| Formula | Symmetry | Case | Theory | Result | experiment |
|---|---|---|---|---|---|
| H6 Lu1 Sr1 Tc1 | F-43m, no. 216 | - | DFT-r2SCAN | magnetization M 0.00 μB per atom | - |
| Al1 O8 P2 Sc1 | I-4m2, no. 119 | - | DFT-r2SCAN | magnetization M 0.00 μB per atom | - |
| MnCoCuGe2 | Pmma | - | DFT-r2SCAN | cell volume per atom 13.5 Å3/atom | - |
| As2 Co2 K1 | I4/mmm, no. 139 | - | isotropic Eliashberg theory in PBEsol | superconducting critical temperature Tc from the isotropic Eliashberg equations 0.0 K | - |
| Na3 Pb1 Sb3 Te7 | R3, no. 146 | - | r²SCAN+rVV10 | formation energy from the elements -0.52 eV/atom | - |
| Ba3 Li5 Zn4 | P3m1, no. 156 | - | DFT-r2SCAN | magnetization M 0.01 μB per atom | - |
| Ba1 I1 Po1 | P4/nmm, no. 129 | - | r²SCAN+rVV10, from the optical spectrum | Drude plasma frequency 4.56 eV | - |
| Ba1 Pd1 Sr3 | Pm-3m, no. 221 | - | DFT-r2SCAN | formation energy from the elements -0.27 eV/atom | - |
| Cs1 Ho1 S2 | P6_3/mmc, no. 194 | - | r²SCAN+rVV10 | formation energy from the elements -2.18 eV/atom | - |
| F1 Sb1 Se1 Sr1 | C2/m, no. 12 | wavelength: 1378, thickness: 10 | DFT-r2SCAN | reflectance R at λ = 1378 nm 56 %; −Re(ε)/Im(ε) at a wavelength of 1378 nm 0.00; lightness index L* 68; a* value 18; b* color value (+ yellow, − blue) 10; CIELAB chroma 21 | - |
| vacancy-ordered double perovskite Cs2HfBr6 | - | - | r²SCAN+rVV10, averaged at 300 K | direction-averaged hole mass 1.67 m₀ | - |
| Li2 Pd1 Pt1 | P-6m2, no. 187 | wavelength: 633, thickness: 10 | DFT-r2SCAN | minimum plasma energy over polarizations 3.33 eV; reflectance R at λ = 633 nm 59 %; −Re(ε)/Im(ε) at a wavelength of 633 nm 0.81; lightness index L* 80; a* value 0.00; b* color value (+ yellow, − blue) 2 | - |
| Cd1 I2 O6 | P2_1, no. 4 | - | DFT-r2SCAN | D_calc 5.27 g/cm3; E_compound − E_competing phases 10 meV/atom; E_coh per atom 2.88 eV/atom | Cd1 I2 O6 (phase not stated): density 6.43 g/cm³ (298 K) |
| Br2 Cs2 F4 Ge1 | I4/mmm, no. 139 | - | r²SCAN+rVV10 | D_calc 4.52 g/cm3; E_compound − E_competing phases 37 meV/atom; E_coh per atom 3.79 eV/atom | - |
| Al1 Na1 Se2 | I-42d, no. 122 | - | DFT-r2SCAN | D_calc 3.30 g/cm3; E_coh per atom 3.66 eV/atom | - |
| H4 Li2 Mg1 | Imma, no. 74 | - | r²SCAN+rVV10 | Brillouin figure (n⁷p²/ρv)_max 128 10⁻⁹ m² s/kg; pressure derivative of the average refractive index (dn/dP) 6.89 10⁻³ per GPa; largest stress-optical coefficient 4.52 per TPa; maximum acousto-optic figure of merit M2 for longitudinal waves 1.39 10⁻¹⁵ s³/kg | - |
| Ca3 Mo1 O6 | P2_1/c, no. 14 | - | DFT-HSE06 | cell volume per atom 12.8 Å3/atom | - |
| CaCdPI | P63mc | - | DFT-r2SCAN | magnetization M 0.00 μB per atom | - |
| Ga1 La1 Sb2 | C222_1, no. 20 | - | isotropic Eliashberg theory in PBEsol | superconducting critical temperature Tc from the isotropic Eliashberg equations 0.0 K | - |
| Ge1 Li2 S3 | Cmc2_1, no. 36 | - | DFT-HSE06 | calculated direct gap Eg^dir 2.29 eV | - |
| LiSnP | R3m | - | DD-r²SCANH with spin-orbit coupling | difference between the lowest direct and fundamental band gaps (E_dir − Eg) in DD-r2SCANH 1.06 eV | - |
| Ag7 Tc2 Ti3 | P4/mmm, no. 123 | - | DFT-PBEsol | cell volume per atom 16.1 Å3/atom | - |
| Cu1 I1 Te2 | P1, no. 1 | - | HSE06+D3 | cell volume per atom 29.1 Å3/atom | Cu1 I1 Te2 (P21/c): volume 30.99 Å³/atom (diffraction) |
| ordered Ba0.75Sr0.25Sn0.75Si0.25 | Imm2, no. 44 | - | DFT-r2SCAN | formation energy from the elements -0.74 eV/atom | - |